Task: estimate the DFT (PBE) result for the scandium vanadium carbide ScVC2 (space group R-3m) ((10-10) biaxial strain, ε = -1.2%).
Answer: average volume per atom 10 Å^3/atom

Q: What does SevenNet-l3i5 (machine-learned potential) give for TiSiO4 (space group Pnc2) ((001) biaxial strain, ε = -2%)?
A: The ΔE vs. the undeformed cell is 11.03 meV per atom and the average in-plane stress (tensile positive) is -9.756 GPa.

Experimentally, Si0.5Ge0.5 (diamond-type random alloy, Fd-3m) has a highest zone-centre phonon of 490 cm⁻¹ (film, 300 K, Raman scattering).
Task: estimate the r2SCAN meta-GGA result for zinc-blende SiGe ((001) biaxial strain, ε = +1.5%) (remark: without LO-TO splitting).
Answer: top zone-centre optical mode 408 cm⁻¹

Q: What does DFT (PBEsol) give for TiIr3Si3Ge (space group Pm) (remark: doubtful: it includes the strain energy of another functional's geometry)?
A: The E_form is -0.6 eV/atom.